| Compound | Symmetry | Case | expt. | Functional | Average volume per atom [Å3/atom] |
|---|---|---|---|---|---|
| TaPd10Cu4 | I4/m, tetragonal | - | - | DFT (r2SCAN) | 14.2 |
| MgAuCd | F-43m | - | - | DFT (PBEsol) | 21.9 |
| Cr4Mo2O9 | P-3c1, trigonal | - | - | r2SCAN+U | 10.4 |
| Co5Ni2Sn6Sb | P6/mmm | - | - | DFT (r2SCAN) | 16.9 |
| CaAlGeN3 | P21, monoclinic | - | - | r2SCAN+rVV10 | 12.5 |
| PtV5F24 | P-1, triclinic | - | - | r2SCAN+rVV10 | 12.0 |
| CdTe3 | P-3m1 | - | - | r2SCAN+D4 | 34.0 |
| B14O | R3m, rhombohedral | - | - | DFT (r2SCAN) | 7.7 |
| Rh5Bi8 | P2/m, monoclinic | - | - | r2SCAN+rVV10 | 23.8 |
| PbP2O7 | P-1, triclinic | - | - | r2SCAN+rVV10 | 13.5 |
| B2 ZrCo | - | no spin | ZrCo (Pm-3m): volume = 16.09 Å³/atom (diffraction) | DFT (r2SCAN) | 15.8 |
| TiNb2B4 | Immm, orthorhombic | - | - | DFT (r2SCAN) | 10.2 |
| Zr2N | I41/amd, tetragonal | - | - | DFT (PBEsol) | 16.0 |
| TaMoSi2N5 | P-6m2, hexagonal | - | - | DFT (r2SCAN) | 10.7 |
| Sc2TaS6 | C2/m, monoclinic | - | - | r2SCAN+D4 | 21.9 |
| Ta3C | P63/mmc | - | - | DFT (r2SCAN) | 15.1 |
| Ca2Si3O8 | P21/c | - | - | DFT (r2SCAN) | 13.2 |
| Be11Al2Si11P24 | C2, monoclinic | - | - | LAK | 17.3 |
| HfTaC2 | I41/amd | - | - | DFT (r2SCAN) | 11.7 |
| ZnGa2GeAs4 | I-4, tetragonal | - | - | DFT (r2SCAN) | 22.6 |
| Sr4ON2 | I4/mmm | - | - | DFT (r2SCAN) | 21.6 |
| ZnS | P42/mnm, tetragonal | - | ZnS (8-layer polytype, P63mc): volume = 19.71 Å³/atom (diffraction) | r2SCAN+rVV10 | 20.3 |
| Co2Ni9 | Cmcm, orthorhombic | - | - | DFT (r2SCAN) | 10.6 |
| KInGe4Se9S | C2 | - | - | r2SCAN+rVV10 | 35.4 |